Simulation summary

compound  symmetry  case  theory  remark  result  experimental value
cadmium tin phosphide chalcopyrite  -  -  r2SCAN with independent particles and r2SCAN's gap  -  electronic permittivity by independent particles 10.94; spread of the onset of absorption between polarisations 0.10 eV  electronic permittivity 10 (chalcopyrite)
MgCoGe  Pnma, #62  -  r2SCAN  -  root-mean-square Fermi velocity 3.30 10⁵ m/s  -
AgZn$_{2}$InSe$_{4}$  I$\bar{4}$2m, #121  -  r2SCAN  -  Fröhlich coupling α of the electrons 0.29; binding of the electrons' large polaron 7.9 meV; Fröhlich coupling α of the holes 0.70; binding of the holes' large polaron 19.0 meV; mean energy of the longitudinal polar phonons 27 meV; electronic permittivity behind the polarons 7.30  -
Li3SeF  Pm-3m  -  r2SCAN+rVV10  -  magnetic moment 0.00 μB/atom  -
calcium thiocyanate  C2/c, #15  -  HSE06, of the electrons alone, at long wavelengths  -  birefringence 0.319; refractive index 1.827  -
HfMoTe  P4/nmm, #129  -  r2SCAN+rVV10  -  share of sunlight that a flat surface absorbs 49 %; plasmonic quality −ε1/ε2 at 1064 nm 0.00; reflectance at 1064 nm 54 %; transmittance of daylight through a film 10 nm thick 24 %; contrast of the reflectance between polarisations at 1064 nm 16 points  -
SrCa3Sb2O  Imm2  -  r2SCAN  -  electronic permittivity 7.58; lowest optical vibration at Γ 72 cm⁻¹; highest vibration at Γ, with the longitudinal shift 413 cm⁻¹; mean frequency of the polar vibrations 124 cm⁻¹  -
ZrGaAl2  I4/mmm  -  phonons alone in PBEsol, at 300 K  -  mean free path of electrons at 300 K 18.8 nm  -
AcHO  Pnma  -  r2SCAN  -  calculated least direct gap 3.76 eV  -
NbReSi  Pnma, #62  -  r2SCAN  -  magnetic moment 0.00 μB/atom  -
CeThOs$_{4}$B$_{4}$  F222, #22  -  r2SCAN  -  calculated band gap 0.00 eV  -
LaLu$_{5}$Ru$_{2}$Rh$_{2}$  P4mm, #99  -  r2SCAN  -  formation energy -0.61 eV/atom  -
LiScTe2  P3m1  -  r2SCAN  -  electronic permittivity 7.78  -
BeSnO$_{3}$  R$\bar{3}$c, #167  -  HSE06  -  volume 10.0 Å³/atom  -
CaNbN2  R-3m, #166  -  PBEsol, fully quasi-harmonic  -  mean linear thermal expansion at 300 K in the full quasi-harmonic approximation by PBEsol 11.4 10⁻⁶/K  -
Cr$_{2}$Ti$_{2}$CN$_{3}$  P4/mmm, #123  -  r2SCAN  -  volume 9.3 Å³/atom  -
PtCdSb  F-43m  -  r2SCAN  -  density 10.78 g/cm³; energy above competing phases 36 meV/atom; cohesive energy 3.51 eV/atom; states at Fermi level 0.35 per eV per atom  -
hexagonal Ni2In  P63/mmc  -  r2SCAN  -  magnetic moment 0.00 μB/atom  -
LiBa$_{4}$Nb$_{3}$O$_{12}$  R3m, #160  -  HSE06  -  calculated band gap 4.57 eV  -
TlInSe2  P2/m  -  r2SCAN, of the electrons alone, at long wavelengths  -  refractive index 3.601; birefringence 0.438  TlInSe2 (I4/mcm): refractive index 3.26 (at 1150 nm, along c, Sellmeier fit to earlier ellipsometry data)
tungsten trioxide  R3c, #161  -  LDA  -  density 7.29 g/cm³  WO3 (P21/c): density 7.16 g/cm³ (specific gravity)
boron oxide  Fdd2, #43  -  r2SCAN  -  hydrostatic piezoelectric coefficient 3.9 pC/N; least principal strain coefficient in a field along the polar axis -2.2 pC/N; largest piezoelectric shear coefficient 5.6 pC/N  -
Rh$_{2}$HgSn  Fm$\bar{3}$m, #225  -  PBEsol  -  magnetic moment 0.00 μB/atom  -
La$_{2}$NiGa$_{10}$  I4/mmm, #139  -  PBEsol, quasi-harmonic to first order  -  mean linear thermal expansion from 300 to 1000 K by PBEsol 15.4 10⁻⁶/K; mean linear thermal expansion at 300 K by PBEsol 14.8 10⁻⁶/K; mean Grüneisen parameter at 300 K by PBEsol 1.68; thermal pressure coefficient at 300 K by PBEsol 3.61 MPa/K  -
scheelite-type thallium pertechnetate  -  -  r2SCAN+rVV10  -  formation energy -1.47 eV/atom  -
KCuHfS$_{3}$  Cmcm, #63  gap: HSE06, wavelength: 589, thickness: 500  an independent-particle absorption spectrum (r2SCAN, shifted to HSE06's gap)  -  calculated height of the onset of absorption above the band gap 0.07 eV; spread of the onset of absorption between polarisations 0.81 eV; absorption coefficient at 589 nm 1.89 per μm; limiting solar efficiency of a film 500 nm thick 24.6 %; refractive index at 589 nm 2.77; birefringence at 589 nm 0.512  -
Sr$_{2}$H$_{3}$Br  P$\bar{3}$m1, #164  -  r2SCAN  -  electronic permittivity 3.89; lowest optical vibration at Γ 87 cm⁻¹; highest vibration at Γ, with the longitudinal shift 1088 cm⁻¹; mean frequency of the polar vibrations 158 cm⁻¹  -
NbMoB$_{4}$  P6/mmm, #191  -  r2SCAN  -  plasmonic quality −ε1/ε2 at 633 nm 0.94; reflectance at 633 nm 74 %; transmittance of daylight through a film 10 nm thick 19 %  -
ThSnSe  I4/mmm  -  PBEsol  -  volume 25.6 Å³/atom  -
Sr$_{2}$GaNbO$_{6}$  I4/m, #87  -  r2SCAN+rVV10  -  density-of-states mass of the electrons 5.40 mₑ; electron mass in the lightest direction 1.25 mₑ; electron mass in the heaviest direction 2.47 mₑ; electrons' distance to the next band at their edge 0.00 eV; density-of-states mass of the holes 6.69 mₑ; hole mass in the lightest direction 1.14 mₑ  -
PbMgTa$_{2}$O$_{6}$  R3, #146  -  PBEsol  -  volume 12.3 Å³/atom  -
NiGe$_{2}$Se$_{4}$  P2/m, #10  -  r2SCAN+rVV10  without LO-TO splitting  highest zone-center phonon 321 cm-1  -